DFT results

Task: estimate the r2SCAN meta-GGA result for Ca4FePtO8 [Cmmm].
Answer: density 5.150 g/cm³, mean distance to the nearest neighbour 2.013 Å, lattice constant a 5.425 Å, lattice constant b 11.80 Å, lattice constant c 5.430 Å and mean distance from Ca to its 9 nearest neighbours 2.599 Å

Q: What does HSE06 hybrid DFT give for Zn$_{2}$GeO$_{4}$ (zinc germanate) [I$\bar{4}$2d]?
A: The density is 5.181 g/cm³, the mean distance to the nearest neighbour is 1.818 Å, the lattice constant a is 7.155 Å, the lattice constant c is 6.695 Å and the mean distance from Ge to its 4 nearest neighbours is 1.756 Å.
When Zn2GeO4 (R-3) is measured, the density is 4.823 g/cm³.

Task: estimate the r2SCAN meta-GGA result for VRuNi$_{2}$Si$_{5}$ [Imm2].
Answer: density 5.500 g/cm³, mean distance to the nearest neighbour 2.346 Å and mean distance from V to its 10 nearest neighbours 2.616 Å

Task: estimate the r2SCAN meta-GGA result for YbNi2AsP [Fmm2].
Answer: density 8.903 g/cm³, mean distance to the nearest neighbour 2.413 Å, mean distance from P to its 5 nearest neighbours 2.275 Å and mean distance from As to its 5 nearest neighbours 2.372 Å

Q: What does r2SCAN meta-GGA give for Ti$_{12}$Mo$_{2}$FeNi [Cmmm]?
A: The density is 5.772 g/cm³, the mean distance to the nearest neighbour is 2.668 Å, the lattice constant a is 6.162 Å, the lattice constant b is 13.35 Å, the lattice constant c is 6.159 Å and the mean distance from Fe to its 8 nearest neighbours is 2.599 Å.

Task: estimate the r2SCAN meta-GGA result for TiSi3O8 [Immm].
Answer: density 4.252 g/cm³, mean distance to the nearest neighbour 1.784 Å, lattice constant a 5.516 Å, lattice constant b 6.011 Å, lattice constant c 6.128 Å and mean distance from Ti to its 6 nearest neighbours 1.917 Å

Task: estimate the GGA-PBEsol result for Fe$_{3}$Al (triiron aluminide) [Immm].
Answer: density 7.120 g/cm³, mean distance to the nearest neighbour 2.451 Å and mean distance from Al to its 8 nearest neighbours 2.451 Å
Experiment gives Fe3Al (DO3, Fm-3m) a density of 6720 kg/m³ (nominal Fe3Al, alloy listed with about 2.5 wt% Cr and 1 wt% Nb).

Q: What does GGA-PBEsol give for BaSe2 [C2/c]?
A: The density is 5.123 g/cm³, the mean distance to the nearest neighbour is 2.704 Å, the lattice constant a is 9.565 Å, the lattice constant b is 4.863 Å, the lattice constant c is 9.236 Å and the β of the conventional cell is 117.0 °.
As measured, BaSe2 (C2/c) has a density of 4.94 g/cm³ (ThC2 type, X-ray diffraction) and a = 9.82, b = 4.929, c = 9.335 Å (powder, Guinier X-ray diffraction, on the paper's own axes).

Task: estimate the HSE06 hybrid DFT result for Cs$_{3}$RbBa$_{4}$As$_{2}$Sb$_{2}$ [I4mm].
Answer: density 4.002 g/cm³, mean distance to the nearest neighbour 3.439 Å, lattice constant a 8.299 Å, lattice constant c 17.19 Å, mean distance from Cs to its nearest neighbour 3.661 Å and mean distance from Rb to its nearest neighbour 3.553 Å

Task: estimate the r2SCAN meta-GGA result for Ba$_{7}$SrPd$_{2}$Au$_{6}$ [Fmm2].
Answer: density 7.816 g/cm³, mean distance to the nearest neighbour 3.177 Å, lattice constant a 8.920 Å, lattice constant b 9.669 Å, lattice constant c 24.08 Å and mean distance from Sr to its 7 nearest neighbours 3.340 Å

Q: What does HSE06 hybrid DFT give for In$_{2}$Al$_{5}$GaSb$_{2}$As$_{6}$ [Fmm2]?
A: The density is 4.556 g/cm³, the mean distance to the nearest neighbour is 2.520 Å, the lattice constant a is 8.336 Å, the lattice constant b is 8.341 Å, the lattice constant c is 23.64 Å and the mean distance from Al to its 4 nearest neighbours is 2.529 Å.

Task: estimate the r2SCAN meta-GGA result for Nb2Co2Cu [P4/mbm].
Answer: density 8.813 g/cm³, mean distance to the nearest neighbour 2.460 Å, lattice constant a 6.818 Å, lattice constant c 2.977 Å and mean distance from Nb to its 6 nearest neighbours 2.514 Å

Task: estimate the r²SCAN+D3(BJ) result for rhombohedral bismuth triiodide.
Answer: density 5.618 g/cm³, mean distance to the nearest neighbour 3.083 Å, lattice constant a 7.583 Å, lattice constant c 21.00 Å and mean distance from I to its 2 nearest neighbours 3.092 Å
As measured, BiI3 (R-3) has a density of 5.778 g/cm³ (trigonal, D0_5 type) and a = 7.5, c = 20.65 Å (DO5).

Task: estimate the r²SCAN+D3(BJ) result for In$_{3}$GaS$_{4}$ [Cm].
Answer: density 4.478 g/cm³, mean distance to the nearest neighbour 2.446 Å, lattice constant a 16.24 Å, lattice constant b 3.791 Å, lattice constant c 6.596 Å and β of the conventional cell 97.91 °

Task: estimate the r2SCAN meta-GGA result for Sr$_{12}$Ag$_{3}$Pt [R$\bar{3}$].
Answer: density 3.511 g/cm³, mean distance to the nearest neighbour 3.094 Å, lattice constant a 7.649 Å, lattice constant c 43.96 Å, mean distance from Pt to its 6 nearest neighbours 3.003 Å and mean distance from Ag to its 6 nearest neighbours 3.175 Å

Q: What does r2SCAN meta-GGA give for TaMoRuCoRh$_{4}$ [Amm2]?
A: The density is 12.76 g/cm³, the mean distance to the nearest neighbour is 2.651 Å, the lattice constant a is 4.329 Å, the lattice constant b is 5.412 Å, the lattice constant c is 9.426 Å and the mean distance from Co to its 12 nearest neighbours is 2.683 Å.